DFT results

At the PET-MAD-S 1.6 (machine-learned potential) level, ordered AlP0.5As0.5 (space group R3m) shows a bulk modulus K of 73 GPa.

At the PBE level, intermetallic RhCu (space group P63/mmc) shows a density of 10.41 g/cm3, an average nearest-neighbor distance of 2.647 angstrom, a lattice parameter along the a axis of 2.669 angstrom, a length of lattice vector c of 8.611 angstrom and a ⟨d⟩ from the Rh site to its 12 NNs of 2.658 angstrom.

At the LDA level, Cd2PI (space group R3m) (-1.5% biaxial strain in the (0001) plane) shows an atomic volume of 29.4 Å³ per atom.

At the PBE level, IrPt3Si4 (iridium platinum silicide) (space group Pm) shows a minimum first-shell distance around Ir of 2.416 angstrom and a d_max from Ir to its first coordination shell of 2.963 angstrom.

According to PBE, TiCoNiSi3 (titanium cobalt nickel silicide) (space group R3m) (+2% biaxial strain in the (0001) plane, other dimensions held) has a DOS near E_F (about ±0.2 eV) of 0.469 states/eV per atom, a strain energy per atom of 10.97 meV atom⁻¹ and an average in-plane stress (tensile positive) of 6.388 GPa.

At the PET-MAD-S 1.6 (machine-learned potential) level, In3P2As (space group Pmn21) shows an atomic volume of 26.6 Å³ per atom.

According to GFN1-xTB (tight binding), ordered In0.4Ga0.6N (space group R3m) (+2% biaxial strain in the (0001) plane) has an atomic volume of 14.9 Å³ per atom.

At the r2SCAN0 level, Cu6Hg3As4S12 (space group R3) (+1.5% uniaxial strain along [0001]) shows a calculated smallest direct gap of 2.137 eV.

According to PBE0@PBE, GaAl5N3P3 (space group Cm) (+1% biaxial strain in the (001) plane, other dimensions held) has a calculated smallest direct gap of 1.733 eV.

At the PBEsol level, HfSi3C2Ge2 (space group P3m1) shows a DOS near E_F (about ±0.2 eV) of 0.342 states/eV per atom.

According to PBE, PbGe (lead germanide) (space group I-4m2) has a DOS near E_F (about ±0.2 eV) of 0.494 states/eV per atom.

At the PBEsol level, a free-standing 2D crystal of SnPtS2Se2 (remark: doubtful) shows a conduction band minimum below the vacuum level of 4.57 eV.

According to PBE+D4, phosphorus (space group Cmce) has an atomic volume of 17.7 Å³ per atom. In the lab, it shows a volume of 19.03 Å³/atom (293 K, diffraction).

At the PBE+D3(BJ) level, MoVS4 (molybdenum vanadium sulfide) (space group P-6m2) (-1.2% biaxial strain in the (0001) plane) shows a total magnetic moment per atom of 0.12 μB per atom.

According to PBEsol, LaScB2O6 (space group R-3) (-0.75% uniaxial strain along [11-20]) has a strain energy per atom of 0.339 meV atom⁻¹ and an axial stress under uniaxial loading (tensile positive) of -1.105 GPa.

According to PBE, ordered Ga1.5In0.5O3 (space group Cm) (at 7.5 GPa) has a d_max from In to its first coordination shell of 2.186 angstrom and a dilatation ΔV/V of -4.777 %.

At the MACE-MPA-0 (machine-learned potential) level, CdIn2SnO6 (space group P-6m2) shows a C44 of 34.33 GPa and a Poisson's ratio from the Hill-averaged bulk and shear moduli of 0.415.

At the MACE-MPA-0 (machine-learned potential) level, germanium monotelluride (space group Ibam) (remark: doubtful: it includes the strain energy of another functional's geometry) shows a relative energy (rocksalt phase = 0) of 104.4 meV atom⁻¹.

According to GW (G0W0@LDA), CsMgF3 (space group Pm-3m) has a calculated band gap of 10.64 eV.

According to r2SCAN, Sn2CdSeTe2 (space group P3m1) has a ΔE_f of -0.35 eV per atom.

At the MACE-MPA-0 (machine-learned potential) level, TaNbAsP (space group Imm2) (-1.5% biaxial strain in the (001) plane) shows an atomic volume of 16.3 Å³ per atom.

According to PBE, bixbyite-type aluminium oxide (remark: doubtful) has a hole effective mass (harmonic mean over directions) of 3.006 m0.

At the GLLB-SC level, SnGe2N4 (space group R3m) (remark: doubtful) shows a hole effective mass (harmonic mean over directions) of 1.332 m0.

At the r2SCAN level, SnGeGaSb3Te8 (space group Pm) shows a ΔE_f of -0.05 eV per atom.